Calculated properties

FeZnSb2 (space group #164) by GGA-PBE (remark: doubtful: it includes the strain energy of another functional's geometry) => ΔH_f 0.05 eV atom⁻¹
ordered AlSe0.5S0.5, atomically thin sheet, two stacked monolayers, same orientation, selenium over hollow sites by PBE+D3(BJ) => a 3.637 angstrom, mean NN distance 2.383 angstrom, thickness t measured between outermost atomic centres 12.82 angstrom, interlayer separation d (center to center) 8.001 angstrom
CuAgPdSn (space group #6), (1,1) superlattice by PET-OMat-S (machine-learned potential) => isotropic shear modulus μ (Hill approximation) 21.24 GPa, polycrystalline Young's modulus (Hill) 59.78 GPa, maximum phonon frequency at Γ (simulation cell) 179.3 cm^-1, Voigt-Reuss-Hill Poisson ratio ν_VRH 0.407, longitudinal wave speed c_L in a polycrystal 3.705 km/s, aggregate shear-wave velocity V_S 1.468 km/s
GeSb2S4, atomically thin sheet, bilayer, 180° twist, S above subsurface S by LDA => calculated electronic band gap 0.00 eV
Ti4Ag2LiCu (space group #99), (2,2) superlattice by r²SCAN+D3(BJ) => cell volume per atom 16.0 Å³ per atom
Ti2GaC MAX phase (space group #194) by GGA-PBEsol => cell volume per atom 13.4 Å³ per atom
YNbO4 (space group I-4m2) by SevenNet-0 (machine-learned potential) => cell volume per atom 15.3 Å³ per atom [observed: YNbO4 (C2/c): volume = 12.36 Å³/atom (diffraction)]
HfZrN2 (space group P-6m2) by LDA (VWN) => mean density of states in a window of roughly ±0.4 eV centred on E_F 0.250 states/eV per atom
chalcopyrite AgAlS2 (space group #122) by B3PW91 => calculated electronic band gap 3.25 eV [observed: band gap = 3.13 eV (single crystal, room-temperature gap)]
CoNiAg2Cu4 (space group P4/mmm), 1 + 1 superlattice by GGA-PBEsol (remark: not the ground state) => ΔH_f 0.22 eV atom⁻¹
CdBr2, sheet, two layers, turned 180°, Br over Br by HSEsol => electron affinity 3.80 eV
CaLaPbSn5 (space group #25), (1,1) superlattice by PET-OMat-S (machine-learned potential) => isotropic shear modulus μ (Hill approximation) 19.24 GPa, polycrystalline Young's modulus (Hill) 50.74 GPa, maximum phonon frequency at Γ (simulation cell) 160.7 cm^-1, Voigt-Reuss-Hill Poisson ratio ν_VRH 0.319, longitudinal wave speed c_L in a polycrystal 3.160 km/s, aggregate shear-wave velocity V_S 1.630 km/s
ordered In0.5Ga0.5Te, atomically thin sheet by SCAN (remark: doubtful: it includes the strain energy of another functional's geometry) => ΔH_f -0.36 eV atom⁻¹
HfTe2, atomically thin sheet, bilayer, 0° twist, Te atop Hf by PBE+D3(BJ) => mean density of states in a window of roughly ±0.2 eV centred on E_F 0.272 states/eV per atom, interlayer binding energy E_b of the two sheets 0.425 J m⁻²
Bi2SeTe2, atomically thin sheet, bilayer, 180° twist, Te on top of Se by GGA-PBE (remark: doubtful) => electron affinity 5.23 eV
ScGaAl2O6 (space group #8), (1,1) superlattice by GGA-PBEsol => mass per unit volume 4.163 g/cm^3, mean NN distance 1.840 angstrom, a 12.27 angstrom, b lattice parameter 3.048 angstrom, cell length c 5.796 angstrom, cell angle beta (conventional cell) 103.1 degrees
HfVCN (space group #123) by GGA-PBEsol (remark: doubtful) => mass per unit volume 10.16 g/cm^3, mean NN distance 2.141 angstrom, a 3.123 angstrom, cell length c 4.283 angstrom, average distance from Hf to its 6 nearest neighbors 2.186 angstrom
Ca4AsPO (space group #123), (2,2) superlattice by PW91 (remark: doubtful: it includes the strain energy of another functional's geometry) => ΔH_f -1.83 eV atom⁻¹
TaTiNb2C2 (space group #156), (1,1) superlattice by GGA-PBE => cell volume per atom 13.8 Å³ per atom
Ti2Te2P, sheet, two layers, parallel, Te over Te by r²SCAN+D3(BJ) => a 3.620 angstrom, mean NN distance 2.592 angstrom, thickness t measured between outermost atomic centres 16.54 angstrom, interlayer separation d (center to center) 10.26 angstrom
ZrTiSi2N4O2 (space group #1), (1,1) superlattice by r²SCAN0 => calculated electronic band gap 5.06 eV
W2N (space group #166) by LDA => mass per unit volume 18.00 g/cm^3, mean NN distance 2.141 angstrom, a 2.860 angstrom, cell length c 14.91 angstrom, average distance from W to its 3 nearest neighbors 2.141 angstrom [observed: W2N (cubic, Fm-3m): density = 17.7 g/cm³]
MgCdGe2As4 (space group #82), (1,1) superlattice by r²SCAN => mass per unit volume 4.840 g/cm^3, mean NN distance 2.489 angstrom, a 5.969 angstrom, cell length c 11.20 angstrom, average distance from Cd to its 4 nearest neighbors 2.654 angstrom, average distance from Mg to its 4 nearest neighbors 2.607 angstrom
tetragonal TiH2 by GGA-PBEsol => mean density of states in a window of roughly ±0.4 eV centred on E_F 0.392 states/eV per atom
Ti2Ni2SiGe (space group R3m), 1 + 1 superlattice by GGA-PBEsol => mass per unit volume 6.083 g/cm^3, mean NN distance 2.384 angstrom, a 3.926 angstrom, cell length c 19.25 angstrom, average distance from Si to its 4 nearest neighbors 2.389 angstrom, average distance from Ge to its 4 nearest neighbors 2.421 angstrom
SnSSe, atomically thin sheet, bilayer, 180° twist, Se on top of S by r²SCAN+D3(BJ) => calculated minimum vertical band gap 1.417 eV
Zr2TaTiSi4 (space group #6), (2,2) superlattice by GGA-PBE => mean density of states in a window of roughly ±0.4 eV centred on E_F 0.415 states/eV per atom
VSe2 (space group #164) by optB86b-vdW (remark: not the ground state; doubtful: it includes the strain energy of another functional's geometry) => ΔH_f -0.71 eV atom⁻¹
TiNbRu4Al2 (space group #123), (2,2) superlattice by GGA-PBE => cell volume per atom 14.5 Å³ per atom
YAuZn (space group #107) by GGA-PBEsol (remark: doubtful) => mean density of states in a window of roughly ±0.4 eV centred on E_F 0.477 states/eV per atom
Fe4CoNiPt2 (space group Pmmm), 2 + 2 superlattice by GGA-PBEsol => mass per unit volume 12.48 g/cm^3, mean NN distance 2.487 angstrom, a 2.617 angstrom, b lattice parameter 3.584 angstrom, cell length c 20.74 angstrom, average distance from Co to its 12 nearest neighbors 2.554 angstrom
NbN (space group #109) by GGA-PBE => a 2.910 angstrom, cell length c 10.33 angstrom, mass per unit volume 8.116 g/cm^3, mean NN distance 2.224 angstrom, average distance from Nb to its 6 nearest neighbors 2.239 angstrom [observed: NbN (δ, cubic, Fm-3m): density = 8.3 g/cm³]